{"formula": "InCuAl2O4", "sg": "P-6m2", "xc": "PBE+U", "mean atomic volume [A^3/atom]": 11.2}
{"formula": "cubic PdInAl intermetallic", "sg": "F-43m", "xc": "SCAN", "mean density of states in a window of roughly ±0.2 eV centred on E_F [states/eV per atom]": 0.355, "Fermi-surface average of v_F [10⁵ m/s]": 12.05}
{"formula": "rhombohedral Sc2Se2Te", "sg": "R3m", "xc": "PBE+D2", "remark": "doubtful: the gap is so narrow that the bands may be inverted", "hole effective mass (harmonic mean over directions) [m_0]": 0.388}
{"formula": "tetragonal HfSe2 (hafnium selenide)", "sg": "P4_2/nmc", "xc": "GGA-PBEsol", "lowest Γ-point phonon frequency excluding acoustic modes (imaginary reported as negative) [cm⁻¹]": -40.20}
{"formula": "LuPd3", "sg": "Pm-3m", "xc": "r²SCAN", "mean density of states in a window of roughly ±0.2 eV centred on E_F [states/eV per atom]": 0.467, "Fermi-surface average of v_F [10⁵ m/s]": 4.783}
{"formula": "trigonal Ni2Bi3 intermetallic", "sg": "P-3m1", "xc": "GGA-PBE", "mean atomic volume [A^3/atom]": 23.2}
{"formula": "orthorhombic HfGeSi2O8", "sg": "Pmmm", "case": "+2.4% strain applied along the [100] axis", "xc": "HSE06@PBE", "calculated E_g [eV]": 3.44}
{"formula": "W2MoS9", "sg": "Cmmm", "xc": "PET-MAD-S 1.6 (machine-learned potential)", "mean atomic volume [A^3/atom]": 27.3}
{"formula": "cubic SrTiO3", "sg": "Pm-3m", "xc": "GGA-PBEsol", "length of lattice vector a [angstrom]": 3.888, "density [g cm⁻³]": 5.183, "mean nearest-neighbour (NN) spacing [angstrom]": 2.105, "lab value": "a = 3.92 Å (perovskite, cubic perovskite cell), density 5.13 g/cm³ (synthetic)"}
{"formula": "trigonal In2PSb", "sg": "P3m1", "xc": "PET-OMAD-S (machine-learned potential)", "Voigt–Reuss–Hill shear modulus [GPa]": 21.60, "E_VRH [GPa]": 56.66, "C11 [GPa]": 81.83, "C12 [GPa]": 34.15, "C13 [GPa]": 31.81, "C33 [GPa]": 92.63}
{"formula": "RbYCdN2", "sg": "P-4m2", "xc": "HSE", "calculated minimum direct band gap [eV]": 2.088}
{"formula": "hexagonal Cs6AuCuO2 (cesium gold copper oxide)", "sg": "P-6m2", "xc": "MACE-MPA-0 (machine-learned potential)", "remark": "without LO-TO splitting", "maximum zone-center phonon frequency (no LO-TO splitting) [cm⁻¹]": 265}
{"formula": "trigonal MgCaZnO3 (magnesium calcium zinc oxide)", "sg": "P3m1", "xc": "MACE-MPA-0 (machine-learned potential)", "remark": "without LO-TO splitting", "maximum zone-center phonon frequency (no LO-TO splitting) [cm⁻¹]": 547}
{"formula": "tetragonal Li2InCl5 (lithium indium chloride)", "sg": "I4/m", "xc": "HSE06@PBE", "calculated minimum direct band gap [eV]": 4.278}
{"formula": "CdCl2", "case": "sheet, +3% uniaxial strain in its plane, at right angles to a shortest lattice vector", "xc": "DFT-LDA", "energy difference ΔE with respect to the unstrained lattice [meV/atom]": 3.185, "in-plane uniaxial stress (+ tensile, − compressive) [N/m]": 0.815}
{"formula": "L12 PtNi3", "sg": "Pm-3m", "xc": "PET-OMat-S (machine-learned potential)", "lowest Γ-point phonon frequency excluding acoustic modes (imaginary reported as negative) [cm⁻¹]": 152.8}
{"formula": "trigonal Mg6O4SeS", "sg": "P-3m1", "xc": "WC", "calculated E_g [eV]": 0.00}
{"formula": "BaBeTe2", "sg": "P3m1", "xc": "PET-OMat-S+D3(BJ) (machine-learned potential)", "mean atomic volume [A^3/atom]": 34.8}
{"formula": "rhombohedral YCdInO4 (yttrium cadmium indium oxide)", "sg": "R3m", "xc": "HSE", "calculated E_g [eV]": 2.52}
{"formula": "hexagonal Au2CuSn intermetallic", "sg": "P-6m2", "xc": "GGA-PBEsol", "mean density of states in a window of roughly ±0.2 eV centred on E_F [states/eV per atom]": 0.347, "Fermi-surface average of v_F [10⁵ m/s]": 9.429}
{"formula": "orthorhombic Ta2V3Mo3 intermetallic", "sg": "Pmm2", "xc": "GGA-PBEsol", "mean density of states in a window of roughly ±0.2 eV centred on E_F [states/eV per atom]": 1.051}
{"formula": "tetragonal YOCl", "xc": "GGA-PBEsol", "low-frequency dielectric constant": 16.8}
{"formula": "tetragonal Ba2TiTaO6 (barium titanium tantalum oxide)", "sg": "P4/mmm", "xc": "MACE-MPA-0 (machine-learned potential)", "Voigt–Reuss–Hill shear modulus [GPa]": 86.65, "E_VRH [GPa]": 216.9, "C11 [GPa]": 292.2, "C12 [GPa]": 99.24, "C13 [GPa]": 87.54, "C33 [GPa]": 199.8}
{"formula": "MnVAsBi", "sg": "P3m1", "xc": "SevenNet-l3i5 (machine-learned potential)", "C44 [GPa]": 36.43, "Poisson's ratio (Hill)": 0.390, "longitudinal wave velocity of the polycrystalline aggregate [km/s]": 3.599, "S-wave velocity of the polycrystalline material [km/s]": 1.526, "θ_D from elastic constants [K]": 190.6}
{"formula": "tetragonal CsRbCl2 (cesium rubidium chloride)", "sg": "P4/mmm", "case": "+2% (001) biaxial strain, out-of-plane dimension fixed", "xc": "GGA-PBE", "lowest Γ-point phonon frequency excluding acoustic modes (imaginary reported as negative) [cm⁻¹]": 26.32, "⟨ε_∞⟩": 2.614}
{"formula": "tetragonal NiSe (nickel selenide)", "sg": "P4_2/mmc", "case": "+1.5% strain applied along the [001] axis", "xc": "GGA-PBEsol", "mean atomic volume [A^3/atom]": 18.1, "lab value": "unstrained NiSe (P63/mmc): volume 15.51 Å³/atom (diffraction)"}
{"formula": "MgCd2Se3", "sg": "Immm", "xc": "MACE-MPA-0 (machine-learned potential)", "mean atomic volume [A^3/atom]": 22.8}
{"formula": "W2S3Se", "case": "isolated sheet", "xc": "HSE", "calculated E_g [eV]": 2.23}
{"formula": "hexagonal HfV4C3 (hafnium vanadium carbide)", "sg": "P6_3/mmc", "xc": "GGA-PBEsol", "mean atomic volume [A^3/atom]": 10.9}
{"formula": "tetragonal InLiO (indium lithium oxide)", "sg": "P4/mmm", "xc": "DFT-LDA", "mean density of states in a window of roughly ±0.4 eV centred on E_F [states/eV per atom]": 0.157}
{"formula": "trigonal Zr2HfCN2", "sg": "P3m1", "xc": "GGA-PBE", "mean density of states in a window of roughly ±0.2 eV centred on E_F [states/eV per atom]": 0.293}
{"formula": "orthorhombic Cd2ZnTe3 (cadmium zinc telluride)", "sg": "Imm2", "case": "-1% equibiaxial strain in (010)", "xc": "bond-order (force field)", "lowest Γ-point phonon frequency excluding acoustic modes (imaginary reported as negative) [cm⁻¹]": 60.96}